Calculations on the (0 0 1) surface of LuNi<sub>4</sub>P<sub>2</sub> (P4<sub>2</sub>/mnm) (film thickness 8.9 Å) with r²SCAN yield a work function of 4.34 eV.
Calculations on the (001) surface of Cu2Sb-type MnAlGe (P4/nmm) (11.7 Å film) with GGA-PBE yield a DOS near E<sub>F</sub> (about ±0.2 eV) of 0.457 states/eV per atom, a spin polarization near the Fermi level of 17.80 % and a largest single-site spin moment (m<sub>max</sub>) of 2.078 Bohr magnetons.
With optB88-vdW, we obtain for the (010) surface of TaNb (Cmmm) (18.5 Å film) a work function of 5.01 eV.
With GGA-PBE, we obtain for ordered Na<sub>0.25</sub>Li<sub>0.75</sub>Cl (Pm-3m) a crystal density of 2.037 g cm⁻³, a ⟨d<sub>NN</sub>⟩ of 2.664 Å, a lattice parameter along the a axis of 5.329 Å, a mean separation ⟨d⟩ between sodium and its 6 closest neighbors of 2.664 Å and a mean separation ⟨d⟩ between lithium and its 6 closest neighbors of 2.664 Å.
With HSE, we obtain for MgZnO2 (R3m) a calculated smallest valence-to-conduction band gap at the same k-point of 3.391 eV. Measurements on MgZnO2 (alloy, P63mc) find a band gap of 4.5 eV (film).
Calculations on the (11-20) surface of VTaC<sub>2</sub> (R-3m) (film thickness 9.2 Å) with PET-MAD-S 1.6 (machine-learned potential) yield a γ<sub>surf</sub> of 3.50 J m-2.
Calculations on indium at the germanium position (In<sub>Ge</sub>) in Sc<sub>2</sub>Ge<sub>2</sub>Te<sub>5</sub> (P-3m1) (site fraction 1/8) with GGA-PBE (remark: doubtful: it includes the strain energy of another functional's geometry) yield a substitution energy of -0.23 eV.
Calculations on the (11-20) surface of GaBP<sub>2</sub> (R3m) (film thickness 3.5 Å) with HSE06@PBE yield a calculated smallest valence-to-conduction band gap at the same k-point of 2.344 eV.
Calculations on Eu substituting for K in KScO2 (R-3m) (1 in 7) with MACE-MPA-0 (machine-learned potential) yield a substitution energy of -0.48 eV.
Calculations on a sheet of ZrPtS2Se2 (Pm) (1 layer) with r2SCAN+rVV10 (remark: doubtful) yield an ionisation energy of 6.12 eV.
Calculations on the (0001) surface of SnO<sub>2</sub> (P3<sub>1</sub>21) (film thickness 10.4 Å) with r²SCAN (remark: doubtful: it includes the strain energy of another functional's geometry) yield a γ<sub>surf</sub> of 0.70 J m-2.
Calculations on ScAlCO (P6<sub>3</sub>mc) with GGA-PBEsol yield a lattice parameter along the a axis of 3.237 Å and a cell length c of 10.16 Å.
With GGA-PBE, we obtain for ordered Hf<sub>0.5</sub>Ti<sub>0.5</sub>Ge (Amm2) a ΔE<sub>f</sub> of -0.45 eV per atom.
With GGA-PBEsol, we obtain for the (11-20) surface of InAuSb2 (P3m1) (6.4 Å film) a ⟨d<sub>NN</sub>⟩ of 2.679 Å, a film thickness measured between the outermost atomic centers of 5.502 Å and a shortest interatomic distance d<sub>min</sub> of 2.604 Å.
With GGA-PBEsol, we obtain for Ca6AuMg (C2/m) (remark: doubtful: it includes the strain energy of another functional's geometry) a ΔE<sub>f</sub> of -0.15 eV per atom.
Calculations on the (0 1 0) surface of In<sub>2</sub>GaP<sub>3</sub> (Imm2) (film thickness 12.1 Å) with r²SCAN yield an ionisation energy of 5.28 eV.
With GGA-PBEsol, we obtain for Cd substituting for Mg in Mg2WB6 (P6/mmm) (1 in 8) a substitution energy of 2.21 eV.
With GGA-PBE, we obtain for NiPtGeSi (Pmn2<sub>1</sub>) a calculated electronic band gap of 0.00 eV.
Calculations on N substituting for O (4-fold site) in Pt3PO4F3 (R3) (25% N) with HSE yield a calculated widest gap in the density of states around E<sub>F</sub> of 2.141 eV, a calculated gap between the highest occupied and lowest unoccupied levels of 0.000 eV, a net spin magnetic moment per cell of 1 Bohr magnetons and a largest single-site spin moment (m<sub>max</sub>) of 0.261 Bohr magnetons.
With GGA-PBEsol, we obtain for the (0 1 0) surface of ordered Ga<sub>0.4</sub>Al<sub>0.6</sub> (C2/m) (film thickness 10.3 Å) (remark: doubtful: it includes the strain energy of another functional's geometry) a γ<sub>surf</sub> of 0.95 J m-2.
With vdW-DF-cx, we obtain for a 2D form of ordered Sn<sub>0.5</sub>Ge<sub>0.5</sub>Se (P2<sub>1</sub>/m) (thickness 1 layer) (remark: doubtful) an ionisation energy of 4.36 eV.
With GGA-PBE, we obtain for Hf<sub>4</sub>Ni<sub>7</sub>Ge<sub>6</sub> (Im-3m) an atomic volume of 14.6 Å³ per atom.
With PBE+D3(BJ), we obtain for FeNbTe<sub>3</sub> (P2<sub>1</sub>/m) a net magnetic moment μ of 0.36 μB per atom.
Calculations on antimony at the silicon position (Sb<sub>Si</sub>) (site 4 of 5) in Ge<sub>7</sub>Si<sub>5</sub> (P3m1) (site fraction 1/15) with GFN1-xTB (tight binding) yield a calculated gap between the highest occupied and lowest unoccupied levels of 0.000 eV.